Computed values

compound & space group & system & functional & remark & result & measured \\
\hline
PSG with a cation fraction P/(P + Si) of 1/9 (model Si32P4O74) & - & reaction Si-O + H2O → Si-OH + H-O of one molecule with one Si-O bond, single reaction site picked for a low TS: breaking bond 1.63 Å, first shell of attacked Si 4 O, first shell of leaving O 2 Si, angle at leaving atom 126° & rev-vdW-DF2 on r²SCAN+rVV10 geometries & barely checked against measurements; the glass is a bond-switching model; probably about 0.2 eV too low, to judge by coupled cluster on molecules & saddle-point energy (isolated molecule + pristine glass taken as zero) 0.37 eV; activation barrier ΔE‡ referenced to the molecule's most stable precursor state at the bond 0.67 eV & - \\
the gas-phase dissociation TaH2F2⁻ → TaH2F⁻ + F & - & - & ωB97M-V//ωB97X-D3(BJ) & not checked against measurements; a ground state's spin is unsure & 0 K dissociation energy 6.73 eV & - \\
elemental silicon-I & - & substitutional N impurity complexed with a Ni interstitial defect, charge +1, atom: N with 3 Si at 1.88 to 1.93 Å and 1 Ni at 1.93 Å, part of the defect & r²SCAN ΔSCF & such values missed their lab check; one k-point can split like atoms by about 0.3 eV & initial-state component of the N 1s XPS chemical shift, referenced to nitrogen substituting for silicon in the -1 charge state 1.73 eV & - \\
gas-phase dissociative ionization e⁻ + SnH3(vinyl) → SnH3 + C2H3⁺ + 2 e⁻ & - & - & PBE0-D3(BJ)//ωB97X-D3(BJ) & not checked against measurements & thermodynamic threshold energy at 0 K 11.82 eV & - \\
(431) twin boundary in θ-CuAl2 & - & - & RPBE & not checked against measurements & GB energy 0.417 J m⁻² & - \\
reaction of H3PO4(aq) with the silicon nitride model cage Si4(NH)6 that breaks the Si–N bond of SiF-NH at one corner (remaining corners terminated with H) & - & explicit solvation by 3 further H2O, 1 mol dm⁻³ etchant, by an associative mechanism & ωB97M-V/SMD//B3LYP-D4 & this method missed its lab check; in ωB97M-V/SMD it lies below a neighboring minimum, so is no barrier from that side & Gibbs free energy change ΔG on going from the separated reactants to the second TS (Si–N scission) at 25 °C -25.8 kJ/mol & - \\
gas-phase reaction Hf(CH3O)(MeCp)2(CH3) → Hf(cyclo[C(CH2)CHCHCHCH])(MeCp)(CH3) + CH3OH & - & - & r²SCAN+rVV10//PBE0-D3(BJ) & the same calculation in ωB97M-V missed its lab check on main-group barriers; the saddle lies below the separated products & activation enthalpy at 298 K (one step) 185.4 kJ/mol & - \\
CaNiGe2 & Cmcm & structure optimized with r2SCAN, axes chosen so that b > a > c & r²SCAN + Boltzmann transport with a constant mean free path & this method missed its lab check; a component's sign depends on the scattering that is assumed & low-field ordinary Hall constant at 295 K for a field applied along the a direction (positive if hole-like) 2.59 ×10⁻¹⁰ m³/C; low-field ordinary Hall constant at 295 K for a field applied along the b direction (positive if hole-like) -0.779 ×10⁻¹⁰ m³/C; low-field ordinary Hall coefficient R_H at 295 K for B ∥ c 1.99 ×10⁻¹⁰ m³/C; ordinary ⟨R_H⟩ (295 K, B → 0, orientation average) 1.27 ×10⁻¹⁰ m³/C & - \\
gas-phase reaction SnMe3Et → SnHMe3 + C2H4 & - & - & r²SCAN-D4//PBE0-D3(BJ) & not checked against measurements & reaction enthalpy at 298 K 110.1 kJ/mol & - \\
amorphous Al2O3 surface with an OH density of 7.2 nm⁻² & - & reaction Mo(cht)(CO)3 → Mo(cht)(CO)2* + CO (Mo(cht)(CO)3 = tricarbonyl(cycloheptatriene)molybdenum) at a full inhibitor layer of ethanol (bound by EtOH + OH* → C2H5O* + H2O; 5.4 per nm²), less one molecule per cell,, slab cell with a surface area of 1.11 nm² & HSE06-D3(BJ)//r²SCAN+rVV10 & not checked against measurements; a spectator ligand has slipped on or left its metal; one patch of a glass that a learned potential made; the slab has a lower form & final-state energy with products adsorbed, relative to reactants at infinite separation 1.41 eV & - \\
wurtzite aluminium nitride & P6_3mc & B incorporated on the Al sublattice complexed with an Al vacancy defect, charge -2, spin 1/2, about C1 symmetry, nucleus: N with 1 B at 1.59 Å and 2 Al at 1.94 to 1.95 Å, with the most spin & PBEsol on HSE06 geometries & - & isotropic part of the nitrogen-14 hyperfine tensor 19.3 MHz; dipolar hyperfine coupling T of ¹⁴N (A∥ = A_iso + 2T) 30.4 MHz; quadrupolar coupling constant C_Q for nitrogen-14 3.33 MHz; N↑ − N↓ in the atom's Voronoi cell 0.655 electrons & - \\
the reaction Ta(CH3O)3(NH)* → Ta(CH3O)3N* + H* on N-terminated ε-TaN(10-11) & - & - & harmonic transition-state theory on rev-vdW-DF2 & this method missed its lab check on barriers & log10(k_f/s⁻¹) at 200 °C 7.1; log10(k_f/s⁻¹) at 300 °C 8.2; log10(k_f/s⁻¹) at 400 °C 9.0; log10 of the reverse rate coefficient in s⁻¹ per surface site at 300 °C, for unit coverages of the reacting species -1.3 & - \\
ionic dissociation of C2H4O2S in liquid H2O yielding C2H3O2S⁻ + H⁺ & - & ligand, in any protonation state: thioglycolate & r²SCAN-D4/SMD//B3LYP-D4 with 12 explicit outer waters & the method's mean absolute error on like measurements is 2.0 log units & dissociation constant (pKa, 25 °C) 3.5 & - \\
bare Mo(110) & - & reaction MoCl5 → MoCl4* + Cl* at a full inhibitor layer of 1-hexyne (bound by BuCCH → C6H9* + ½ H2; 5.9 per nm²), less one molecule per cell,, 1.54 nm² cell & r²SCAN+rVV10 & not checked against measurements; other bonds change too; the inhibitors move aside, over an unknown barrier & final-state energy with products adsorbed, relative to reactants at infinite separation -2.17 eV & - \\
clean Ru(0001) & - & bis(ethylcyclopentadienyl)ruthenium adsorbed on a full inhibitor layer of thiophene (bound by thiophene → C4H4S*; 2.5 per nm²), 1.57 nm² surface unit cell, gas-phase pressure of 10 Pa & transition-state theory on optB88-vdW//r²SCAN+rVV10 & not checked against measurements; with estimated vibrations & log10 of the fractional coverage of physisorbed or chemisorbed intact molecules in equilibrium with the gas at 250 °C, not counting reactions -4.2 & - \\
Ni3Sn & P6_3/mmc & - & r2SCAN meta-GGA & not checked against measurements & ballistic conductance per unit area across the (0001) plane 0.836 ×10¹⁵ S/m²; ballistic conductance per unit area across the (10-10) plane 0.440 ×10¹⁵ S/m²; ballistic conductance per unit area across the (11-20) plane 0.460 ×10¹⁵ S/m²; ballistic conductance per unit area across the (10-11) plane 0.676 ×10¹⁵ S/m²; ballistic conductance per area, mean over all planes 0.592 ×10¹⁵ S/m² & - \\
a single Cu adatom on Ir(111) with a quarter monolayer of Cl & - & - & DFT (PBEsol) & the adatom is metastable, as it's lower once it enters or rearranges the surface; the added element's arrangement is assumed & nearest-neighbour distance to Cl at the preferred adsorption site 2.15 angstrom; elevation above the unadsorbed surface's outermost atom at the energetically lowest site 0.28 angstrom; q_Bader at the most stable adsorption site 0.55 e; adatom local spin magnetic moment, magnitude, by Hirshfeld analysis at the energetically most favorable site 0.00 μ_B & - \\
the gas-phase oxidative addition RhCl(CO) + N2H4 → Rh(NH2)2Cl(CO) & - & - & ωB97X-D3(BJ) & spin-contaminated & Δ‡S at 298 K and 1 bar (singlet PES, referenced to separated reactants) -159.1 J/(mol K); ΔZPE‡ (singlet, relative to separated reactants) -3.8 kJ/mol & - \\
gas-phase dissociation GeMe3(OMe) → GeMe3 + OCH3 & - & - & ωB97M-V//ωB97X-D3(BJ) & not checked against measurements & ΔE_diss(0 K) 3.97 eV & - \\
Al & Fm-3m & F-N pair (F off-centre on a vacant Al site and interstitial N), 108-site supercell, 2.74 Å apart, sharing 1 host neighbour, F beside 3 Al, N beside 4 Al & r2SCAN meta-GGA & - & shortest nitrogen-aluminum distance 1.85 angstrom & - \\
amorphous ternary oxide containing gallium and zinc in a mole ratio of 1 to 2 & - & O atom (bonded to 2 Ga and 1 Zn; 2.86 Å from the defect) at an O vacancy (charge +2; the missing O was bonded to 1 Ga and 3 Zn; nearest metals Ga at 2.1 Å, Zn at 2.2 Å, Zn at 2.4 Å, Zn at 3.1 Å and Zn at 3.1 Å) & HSE06 on r²SCAN geometries & such values missed their lab check; a learned potential made the glass & ¹⁷O C_Q 5.79 MHz & - \\
gaseous (CH2SiCl2)2 & - & name: 1,1,3,3-tetrachloro-1,3-disilacyclobutane & CCSD(T)//ωB97X-D3(BJ) & - & first vertical ionization energy 10.43 eV; IP_ad 9.80 eV; electron affinity (adiabatic) 0.56 eV & - \\
Si–Si bond rupture on H₂O attack in aqueous medium (silicon represented by the cluster Si(OH)3–SiH3) & - & +3 explicit H2O, pure H2O, associative & LC-ωPBE-D3(BJ)/SMD//B3LYP-D4 & this method missed its lab check; the change with temperature is unreliable & log10 of the pseudo-first-order Eyring rate constant per bond in s⁻¹ at 80 °C in pure water -5.2; log10 of the pseudo-first-order Eyring rate constant per bond in s⁻¹ at 160 °C in pure water -3.5 & - \\
titanium monosilicide & Pnma & (111)-oriented surface, outer planes as cut: Si/Ti/Ti/Si at depths of 0.0/0.3/0.5/0.8 Å, axes: 6.5 × 3.6 × 5.0 Å & rev-vdW-DF2 & not checked against measurements & E_vac − E_F 4.27 eV & - \\
the gas-phase ion-pair formation e⁻ + GeMe3(StBu) → GeMe2(StBu)⁺ + CH3⁻ + e⁻ & - & - & B2GP-PLYP-D3(BJ)//ωB97X-D3(BJ) & not checked against measurements & thermodynamic threshold energy at 0 K 9.24 eV & - \\
CH3CH2CHC* → CH3CHCHC* + H* on Al/Ni-terminated NiAl(110) & - & - & rev-vdW-DF2 & - & transition-state C–H bond length for the bond being broken 1.51 angstrom; ν‡ (magnitude of the imaginary frequency, fixed slab) 983 cm^-1; q_ads(TS), net Bader charge -1.27 e; zero-point energy correction to the forward activation energy -0.15 eV & - \\
amorphous ternary oxide containing indium and zinc in a mole ratio of 1 to 3 & - & Zn atom (with a share of the trapped electrons; neighbours O at 1.97, 1.97 and 2.07 Å; nearest metal Zn at 2.52 Å; 2.16 Å from the defect) at interstitial H (charge -1; as a hydroxyl; nearest metals Zn at 2.2 Å, Zn at 2.4 Å, Zn at 2.4 Å, Zn at 2.4 Å and Zn at 2.4 Å) & HSE06 on r²SCAN geometries & such values missed their lab check; a learned potential made the glass; it may ionize in a larger cell; metals trap two of the electrons, and in HSE06 such forms are almost never as stable as charge +1 & ⁶⁷Zn C_Q 28.0 MHz; EFG asymmetry parameter η 0.19 & - \\
a C dangling bond (backed by three C, a C on a Si site of the top layer) near the interface of SiO2 on the polar faces of 4H-SiC (model 4) & - & 0.9 Å into the 4H-SiC from interface 1, the Si face, (0001), of 4H-SiC against SiO2, total charge 0, reaction: C-H + H′2 → C-H′ + HH′ & HISS + transition-state theory with a kT/h prefactor & one path at one site in one model; the same calculation in HSE06 missed its lab check & log10 of the zero-point-energy-corrected forward reaction frequency in Hz (s⁻¹) at 125 °C -43.7; log10 of the zero-point-energy-corrected forward reaction frequency in Hz (s⁻¹) at 400 °C -20.3; log10 of the reverse-reaction rate per second with zero-point vibrational energy correction, 125 °C -43.8; log10 of the reverse-reaction rate per second with zero-point vibrational energy correction, 400 °C -20.4 & - \\
the gas-phase ligand exchange Ga(CH3)3 + AlH(CH3)2 → GaH(CH3)2 + Al(CH3)3 & - & - & PW6B95-D3(BJ)//ωB97X-D3(BJ) & not checked against measurements & enthalpy of reaction at 298 K -11.7 kJ/mol & - \\
the reaction CH2NH2* → CHNH2* + H* on Rh(111) & - & - & RPBE//rev-vdW-DF2 & not checked against measurements & energy of reaction with all species adsorbed separately 0.03 eV & - \\
theta-dinickel silicide & - & - & r2SCAN meta-GGA & the lattice has imaginary phonons at 295 K in one or more functionals & length of lattice vector a 3.869 angstrom; c lattice constant 4.927 angstrom & a = 3.836, c = 4.948 Å (diffraction) \\
Cl-terminated Ge(001)-(2×1) & - & reaction H(g) + Cl* → HCl(g) (abstraction by a radical) at a surface Ge atom, lateral cell area of 2.56 nm² & rev-vdW-DF2//r²SCAN+rVV10 & not checked against measurements & adsorption energy before reaction (negative if bound) -0.07 eV; energy of reaction between isolated reactants and isolated products -1.12 eV; E_rxn with the gaseous product still adsorbed, relative to the separated reactants -1.38 eV; energy of desorption of the gaseous product 0.26 eV & - \\